SmBi(PO4)2 (space group P2_1) by r2SCAN (remark: 4f levels left out) → calculated band gap 5.1 eV
LiSbTe2 (space group R-3m) by r²SCAN+rVV10 → density 5.65 g/cm³, energy above competing phases 19 meV/atom, cohesive energy 2.84 eV/atom
Ba2PtH2S (space group P-6m2) by r2SCAN → density 5.76 g/cm³, energy above competing phases 71 meV/atom, cohesive energy 4.11 eV/atom
AlAsO4 (space group I4_1md) by time-dependent r²SCAN → main peak of electron energy loss by TDDFT 27.1 eV
Ba(IO3)2 (space group R3) by r2SCAN (remark: without LO-TO splitting) → top optical phonon 803 cm⁻¹
hexagonal BaZrSe3 (space group P63/mmc) by r2SCAN → net moment 0.0 μB per atom
ScGa3O3N2 (space group P6_3/mmc), temperature: 300, grain: 20 by Boltzmann equation in PET-MAD, on a structure that the potential relaxed and DFT didn't → mean lattice thermal conductivity at 300 K by the Boltzmann equation in a learned potential 24.27 W/(m K), lattice thermal conductivity in its best direction at 300 K by the Boltzmann equation in a learned potential 28.33 W/(m K), lattice thermal conductivity in its worst direction at 300 K by the Boltzmann equation in a learned potential 16.15 W/(m K), ratio of the best direction's lattice thermal conductivity to the worst's at 300 K by the Boltzmann equation in a learned potential 1.75, mean lattice thermal conductivity with one isotope of each element at 300 K by the Boltzmann equation in a learned potential 24.91 W/(m K), mean width of the phonons, as a share of their frequency, at 300 K by the Boltzmann equation in a learned potential 1.5 %
Lu2ZrH2O4 (space group I4/mmm) by r2SCAN → electronic permittivity by r2SCAN 4.82
Cu2ZnB2Se5 (space group C2) by HSE06 → energy of formation -0.3 eV per atom
Rb2WO4 (space group Cmcm) by r2SCAN → electronic permittivity 2.44, lowest optical vibration at Γ -31 cm⁻¹, highest vibration at Γ, with the longitudinal shift 943 cm⁻¹
SeSBr2 (space group Cc) by a fit to the RPA's screening (on r²SCAN's bands) → inverse range of the screening 1.18 Å⁻¹
SrCoSi (space group P4/nmm) by r2SCAN → resistivity at 300 K of a square wire 8 nm wide in r2SCAN 27.8 μΩ cm
ilmenite-type NiMnO3 by r²SCAN+U → holes' least distance to the next band, among the states near their edge 0.00 eV, hole mass in the lightest direction 1.62 mₑ, hole mass in the heaviest direction 2.10 mₑ, holes' distance to the next band at their edge 0.49 eV, distance from the electrons' edge to the other spin's 0.69 eV, distance from the holes' edge to the other spin's 0.08 eV
ZrBeB (space group P-6m2) by r2SCAN → volume 12 Å³ per atom
Na3VO4 (space group Pmn2_1) by r²SCAN, of the electrons alone, at long wavelengths → refractive index 1.597, birefringence 0.020
SrMg2Sb2 (space group P-3m1) by r²SCAN+rVV10, averaged at 300 K → mean hole mass 0.49 mₑ
AlB2-type MnB2 (space group P6/mmm) by r2SCAN → volume 8 Å³ per atom [experiment: volume 7.92 Å³/atom (diffraction)]
Bi2CdSe3Cl2 (space group C2/m) by r2SCAN → density 6.38 g/cm³, cohesive energy 2.68 eV/atom
Li3(OH)2I (space group Cmcm) by r²SCAN+D4 → net moment 0.0 μB per atom
BaTaO3 (space group Pm-3m) by r2SCAN → volume 14 Å³ per atom
LiLaSb2 (space group P4/nmm) by r2SCAN → lowest optical vibration at Γ -72 cm⁻¹, highest vibration at Γ, without the longitudinal shift 354 cm⁻¹
Li3LaAs2 (space group P-3m1) by r²SCAN+rVV10 → energy of formation -1.2 eV per atom
Li2ZnGe3 (space group P3m1) by r2SCAN → calculated band gap 0.0 eV
tetragonal KN3 (space group I4/mcm) by r²SCAN, of the electrons alone, at long wavelengths → refractive index 1.575, birefringence 0.222 [experiment: size of the birefringence 0.14 (at 589 nm, approximate value)]